Computed values

K5AuCl4 (C2/m) / r²SCAN / average electron effective mass 0.85 m_0
wurtzite HgS / Stillinger-Weber (force field) / volume 25.1 Å³ per atom [experiment: HgS (F-43m): volume = 25.05 Å³/atom (diffraction)]